Computed values

As measured, RbGeI3 (Pm-3m) has a volume of 43.07 Å³/atom (diffraction).
Q: What does PET-OMat-S (machine-learned potential) give for cubic rubidium germanium iodide?
A: The mean atomic volume is 42.7 A^3/atom.

Q: What does GFN1-xTB (tight binding) give for B7N4P3 in R3m (+0.75% biaxial strain in the (0001) plane)?
A: The mean atomic volume is 8.5 A^3/atom.

Q: What does PET-OMat-S (machine-learned potential) give for monoclinic AlGaIn2As3P in Cm (biaxially strained by +2.4% in the (001) plane)?
A: The mean atomic volume is 26.5 A^3/atom.

Q: What does PBE+D3(BJ) give for rhombohedral InAuCl4 in R-3m?
A: The mean atomic volume is 24.9 A^3/atom.

Q: What does DFT-PBEsol give for tetragonal TiZrMg2O6 in P4/mmm?
A: The mean atomic volume is 12.4 A^3/atom.

Task: estimate the DFT-r2SCAN result for Sc2AlN3 in P-3m1 (+2% uniaxial strain along [11-20]).
Answer: mean atomic volume 10.5 A^3/atom

In the lab, Te (P3221) shows a volume of 33.94 Å³/atom (diffraction).
Task: estimate the r2SCAN+rVV10 result for t-tellurium.
Answer: mean atomic volume 34.3 A^3/atom

Q: What does SevenNet-l3i5 (machine-learned potential) give for hexagonal CoMg2 in P6_222?
A: The mean atomic volume is 17.1 A^3/atom.

Task: estimate the PBE+D3(BJ) result for InGaAl2O6 in R3.
Answer: mean atomic volume 9.9 A^3/atom

Task: estimate the revPBE result for Sc2PCl3 in P4/mmm (-1.5% uniaxial strain along [110]).
Answer: mean atomic volume 23.4 A^3/atom

Q: What does vdW-DF2 give for K2ZnF2Cl2 in I4/mmm?
A: The mean atomic volume is 25.2 A^3/atom.

In experiments on InRbS2 (C2/c), the volume is 29.33 Å³/atom (diffraction).
Q: What does MACE-MPA-0 (machine-learned potential) give for tetragonal InRbS2 in I4/mcm?
A: The mean atomic volume is 28.9 A^3/atom.

Q: What does SevenNet-0 (machine-learned potential) give for tetragonal Ag3Li in I4/mmm (biaxially strained by +1.5% in the (001) plane)?
A: The mean atomic volume is 17.5 A^3/atom.

In the lab, NiAl (Pm-3m) shows a volume of 11.96 Å³/atom (diffraction).
Q: What does DFT-PBE give for B2 NiAl in Pm-3m?
A: The mean atomic volume is 12.1 A^3/atom.

Task: estimate the DFT-PBEsol result for IrPt2NiSi4 in Pm.
Answer: mean atomic volume 13.9 A^3/atom

Q: What does MACE-MPA-0 (machine-learned potential) give for WAl2 in I41/amd (at 4 GPa)?
A: The mean atomic volume is 14.6 A^3/atom.

Q: What does SevenNet-0 (machine-learned potential) give for rhombohedral Mg2Cu2CO in R3m?
A: The mean atomic volume is 11.8 A^3/atom.

Q: What does DFT-PBE give for In3AlSb4 in P3m1?
A: The mean atomic volume is 35.1 A^3/atom.

Task: estimate the MACE-MPA-0 (machine-learned potential) result for Co2Ti2NiCuAl6 in Pmm2.
Answer: mean atomic volume 13.6 A^3/atom

Q: What does DFT-PBE give for tetragonal FeMnCaP2 in I-4m2 (biaxially strained by -2% in the (001) plane)?
A: The mean atomic volume is 14.6 A^3/atom.

Task: estimate the GFN1-xTB (tight binding) result for SiGe in P3m1.
Answer: mean atomic volume 23.1 A^3/atom

Task: estimate the PET-OMat-S+D3(BJ) (machine-learned potential) result for monoclinic Li2P3 in C2/m (under an applied pressure of 6 GPa).
Answer: mean atomic volume 16.1 A^3/atom

Q: What does DFT-PBE give for Bi4NO4Br in C2/m (-4.5% uniaxial strain along [010])?
A: The mean atomic volume is 19.5 A^3/atom.

Measurements on Ta2Co (I4/mcm) find a volume of 15.49 Å³/atom (diffraction).
Q: What does DFT-PBE give for Ta2Co in I4/mcm?
A: The mean atomic volume is 15.6 A^3/atom.